DFT results

Ca3Tm2Ge3O12 (space group Ia-3d); DFT-r2SCAN; incompressibility: 121 GPa
Cs2CaSiTe4 (space group I-42m, tetragonal); r2SCAN+rVV10; formation enthalpy: -1.06 eV per atom
BaSr11Fe8O24 (space group Cm), interstitial O; r2SCAN+U; volume change on inserting one O atom: 0.5 Å3; net spin moment change of the simulation cell after inserting one oxygen atom: 0.65 μB; magnitude of the relaxation volume of a single O interstitial: 0.5 Å3
RbVO3 (space group Pbcm, orthorhombic); DFT-r2SCAN; average volume per atom: 17.2 A^3/atom; vs experiment: volume 17.18 Å³/atom (diffraction)